Calculated properties

GeSi₂O₆ (C2, #5) | DFT (PBE) (remark: doubtful) | direction-averaged hole mass m_h (harmonic mean): 3.257 m0
tetragonal perovskite BTO | DFT (PBE) | volume: 13.4 Å³/atom; vs measured: volume 12.81 Å³/atom (298 K, diffraction)
B₄N₃Sb (Pmm2, #25) | DFT (LDA) | density of states within about 0.2 eV of the Fermi energy: 0.292 states/eV per atom
ordered Si₀.₅Ge₀.₂₅Sn₀.₂₅ (P3m1, #156) | DFT (r2SCAN) (remark: without LO-TO splitting) | ω_max(Γ): 454 cm⁻¹
HfZrGe₂Si₂ (C2, #5) | DFT (PBE) | formation energy: -0.50 eV/atom
ZrSSe, freestanding sheet | DFT (PBE) | ionization potential: 5.84 eV
NbAg (P4/nmm, #129), -1% biaxial strain in the (001) plane | MS2 | density of states within about 0.2 eV of the Fermi energy: 0.784 states/eV per atom | mean carrier speed at the Fermi energy: 4.098 10⁵ m/s
YFe₂Si₂ (I4/mmm, #139) | DFT (PBEsol) | crystallographic density D_x: 5.888 g/cm3 | mean distance to the closest neighbouring atom: 2.404 Å | lattice constant a: 3.918 Å | unit-cell parameter c: 9.435 Å | average of the 4 shortest interatomic distances from the Fe site: 2.243 Å; vs measured: a = 3.907, c = 9.927 Å (ThCr2Si2 type)
BaCaPd4Sb4 (I4/mmm) | PET-OMAD-S (machine-learned potential) | volume: 23.4 Å³/atom
Co3PdGeSi3 (Pm) | revPBE | volume: 13.2 Å³/atom
ordered In₀.₇₅Sc₀.₂₅N (P3m1, #156), on the lattice of In3AlN4 | DFT (r2SCAN) | mean distance to the closest neighbouring atom: 2.090 Å | average of the 4 shortest interatomic distances from the Sc site: 2.063 Å
aluminum arsenide (AlAs), +1.5% biaxial strain in the (001) plane | DFT (PBEsol) | min. optical phonon freq. at Γ (imag. as negative): 345.2 cm⁻¹ | average ε_∞: 9.693; vs measured: unstrained AlAs (zincblende, F-43m): electronic permittivity 8.16
KLuAg₈Sb₄ (C2/m, #12) | DFT (PBE) | formation energy: -0.16 eV/atom
CdCuSn₂O₆ (R3, #146) | MACE-MPA-0 (machine-learned potential) | formation energy: -1.39 eV/atom
TaNbMo2O11 (R3m) | r2SCAN+rVV10 (remark: doubtful: it includes the strain energy of another functional's geometry) | formation energy: -2.52 eV/atom
TiWRuCo (P4mm, #99) | DFT (PBE) | intraband plasma energy for polarisation parallel to the c axis: 3.918 eV | product of resistivity and electron mean free path, averaged over directions: 9.846 10⁻¹⁶ Ω m² | basal-plane ρλ: 9.005 10⁻¹⁶ Ω m² | ρ_0 × λ (∥ c): 12.11 10⁻¹⁶ Ω m²
silicon carbide (SiC) (P3m1, #156), -1.2% biaxial strain in the (10-10) plane | HSE06@PBE | calculated band gap E_g: 2.59 eV; vs measured: unstrained SiC (hexagonal, P63mc): band gap 3.0 eV (293 K)
TiNbRu₂ (Fm3̄m, #225), at 10 GPa | DFT (PBEsol) | min. optical phonon freq. at Γ (imag. as negative): 195.6 cm⁻¹
InSbSe₃ (R3m, #160) | HSE06@PBE | calculated band gap E_g: 0.47 eV; vs measured: InSbSe3 (Pnma): band gap 0.92 eV (optical measurement)
W₆MoN₇ (P6̄m2, #187), +2% biaxial strain in the (11-20) plane | DFT (PBEsol) | volume: 10.3 Å³/atom
Li₂CaVF₈ (I4̄, #82) | PBE+U | volume: 11.1 Å³/atom
ordered Ge₀.₅Si₀.₅O₂ (Cmmm, #65), at 4 GPa | DFT (PBE) | static relative permittivity: 12.6
aluminum monosulfide (AlS) (P6₃mc, #186), on the lattice of GaS | PBEsol+D3(BJ) | average electron effective mass: 0.52 m0
TaNbCN (R3m, #160), +3% biaxial strain in the (11-20) plane, other dimensions held | DFT (LDA) | density of states within about 0.2 eV of the Fermi energy: 0.299 states/eV per atom | mean carrier speed at the Fermi energy: 7.525 10⁵ m/s | ΔE vs. the undeformed cell: 43.25 meV atom⁻¹ | mean in-plane stress σ_∥ (positive = tensile): 20.26 GPa